Compound  Symmetry  Theory  Remark  Result  experiment
CaCdNi₄O₈  F4̄3m, No. 216  CHGNet 0.3.0 (machine-learned potential)  without LO-TO splitting  ω_max(Γ) 583 cm⁻¹  -
ordered In₀.₅Ga₀.₅N  R3̄m, No. 166  HSE  -  calculated smallest valence-to-conduction band gap at the same k-point 1.871 eV  In0.5Ga0.5N (alloy, wurtzite, P63mc): band gap = 1.75 eV (film, 295 K, optical absorption)